We ran MACE-MPA-0 (machine-learned potential) on monoclinic LuBiH2O2S2 (Pm) and found that its average volume per atom is 16 Å³/atom.
We ran rSCAN on rhombohedral Ag3Cu2NiSn2 (R3m) (at 16 GPa) and found that its N(E) within ~0.2 eV of EF is 0.280 states/eV per atom.
We ran LDA+SOC on YbMn2Ge2 (I4/mmm) (+0.8% biaxial strain in the (001) plane) (remark: not the ground state; 4f moments left out) and found that its N(E) within ~0.2 eV of EF is 0.766 states/eV per atom, its highest spin moment of any atom is 2.359 Bohr magnetons and its maximum absolute local orbital moment is 0.023 Bohr magnetons. In the lab, unstrained YbMn2Ge2 (I4/mmm) shows an ordered moment of 3.03 μB (powder, for Mn, 10 K, neutron diffraction).
When SnSi5 (P-3m1) (on the lattice of GeSi5) is calculated with r2SCAN meta-GGA, the mean distance to the closest neighbouring atom is 2.334 Å and the avg. NN distance at the Sn site (4 neighbors) is 2.610 Å.
We ran BEEF-vdW on tetragonal Pb2Mg2SSe3 (P4mm) and found that its calculated min. direct gap is 1.291 eV.
When Pb4SrTe5 (R-3m) is calculated with r2SCAN meta-GGA, the me* is 0.20 m0.
When monoclinic Li5PO5 (C2/m) is calculated with GGA-PBEsol, the calculated min. direct gap is 3.862 eV.
When CsCl-type NpAs (Pm-3m) is calculated with GGA-PBEsol, the E_form is -0.4 eV atom⁻¹.